## C20H16Br2 [P-1], 6 GPa
HSE06+D3 results
atomic volume: 8 Å³ per atom
measured: C20H16Br2 (P-1) at ambient pressure: volume 10.60 Å³/atom (133 K, diffraction)

## In2Al6As6BiSb [Cm]
PBEsol results
atomic volume: 26 Å³ per atom

## Fe5Pt4Ni [P4/mmm]
r²SCAN results
atomic volume: 13 Å³ per atom

## HfWSi2C4 [P3m1], P3m1 configuration, 30% heteroatomic pairs
PBEsol results
atomic volume: 12 Å³ per atom

## C6Br4S4 [P21/c]
HSE06+D3(BJ) results
atomic volume: 21 Å³ per atom

## Ge7Se6Te [C2/m], at 1.5 GPa
r²SCAN results
atomic volume: 22 Å³ per atom

## Co2Pd [P-3m1]
MACE-MPA-0 (machine-learned potential) results
atomic volume: 13 Å³ per atom

## TiPtIn [P63/mmc]
PET-MAD-S 1.6 (machine-learned potential) results
atomic volume: 17 Å³ per atom

## ordered Nb3Al0.5Ga0.5C [Amm2], (010) in-plane biaxial strain of +2%
r²SCAN results
atomic volume: 15 Å³ per atom

## TaNiSi3 [Cmmm]
PET-OMat-S (machine-learned potential) results
atomic volume: 14 Å³ per atom

## C9H6CrO3 [P21/m], 1 GPa
HSE06+D3 results
atomic volume: 10 Å³ per atom
measured: C9H6CrO3 (P21/m) at ambient pressure: volume 11.10 Å³/atom (100 K, diffraction)

## VNbMoRu3 [P4mm]
PBEsol results
atomic volume: 14 Å³ per atom